Computed values

trigonal Ga2N3P3Sb4 (space group P3m1) by GGA-PBEsol -> volume 20 Å³/atom
monoclinic Au2Ca5 (space group C2/c) by GGA-PBEsol -> volume 31 Å³/atom; vs observed: volume = 31.50 Å³/atom (diffraction)
monoclinic BrI2Na3 (space group Cm), P1 order by GGA-PBEsol -> volume 40 Å³/atom
orthorhombic CaCu3O4 (space group Cmmm), -1.5% uniaxial strain along [010] by MACE-MPA-0 (machine-learned potential) -> volume 12 Å³/atom
SrSi2-type barium disilicide, +2.4% biaxial strain in the (001) plane by PET-OMat-S (machine-learned potential) -> volume 27 Å³/atom; vs observed: unstrained BaSi2 (P-3m1): volume = 25.20 Å³/atom (diffraction)
monoclinic ClCoTe (space group P21/m) by rev-vdW-DF2 -> volume 21 Å³/atom
rhombohedral AuSe2V (space group R-3m), at 15 GPa by PET-MAD-S 1.6 (machine-learned potential) -> volume 17 Å³/atom
C8H12O4 (space group P-1), at 2 GPa by r2SCAN+D3(BJ) -> volume 7 Å³/atom; vs observed: C8H12O4 (P-1) at ambient pressure: volume = 8.54 Å³/atom (298 K, diffraction)